Calculated properties

Formula, Symmetry, Case, observed, Functional, Remark, Result
Mg8 Se16 Si3 Ti1, Pm, -, -, evGW0@r²SCAN, -, calculated band-gap energy 3.60 eV
Al3 Fe4 Mn1, P4/mmm, "under uniaxial strain of +2% in the [001] direction, other dimensions fixed", -, HISS, doubtful: the cell isn't fully relaxed, electronic DOS in a window of about ±0.2 eV centered on the Fermi energy 0.177 states/eV per atom; near-EF spin polarization 27.38 %; maximum local spin moment 4.022 μ_B; total energy per atom referenced to zero strain 104.5 meV per atom; axial stress under uniaxial loading (tensile positive) -3.243 GPa
Ge2 Pt1 Ti1, Pmc2₁, -, -, DFT (PBEsol), -, atomic volume 16.3 Å3/atom
scandium phosphide, P6₃/mmc, -, -, DFT (r2SCAN), -, electronic DOS in a window of about ±0.2 eV centered on the Fermi energy 0.121 states/eV per atom
V3WC4, P4/mmm, -, -, DFT (PBEsol), -, bulk modulus K 342 GPa
F4 Gd3 S2, I4/mmm, +3% axial strain in the [001] direction, -, WC, "doubtful: the average over energy may be far from the value at the Fermi level itself, and can even change the other way", electronic DOS in a window of about ±0.2 eV centered on the Fermi energy 2.727 states/eV per atom
Al3 Ga5 P1 Sb7, Pmm2, -, -, DFT (r2SCAN), -, atomic volume 27.9 Å3/atom
Bi5 P1, -, free-standing 2D crystal, -, WC, doubtful: it includes the strain energy of another functional's geometry, E_f 0.24 eV atom⁻¹
Mg3PtGa3Ge2, P-62m, -, -, r²SCAN+rVV10, -, calculated band-gap energy 0.00 eV
Cu2 Ir1 Te6, P3̄1m, -, -, SevenNet-0 (machine-learned potential), -, atomic volume 24.4 Å3/atom
Co2 Hf2 In1 Ir2 Zn1, P4̄m2, -, -, DFT (PBEsol), -, atomic volume 15.0 Å3/atom
Pr1 Rb1 Se2, R3̄m, -, "volume 32.34 Å³/atom (153 K, diffraction)", MACE-MPA-0 (machine-learned potential), -, atomic volume 34.0 Å3/atom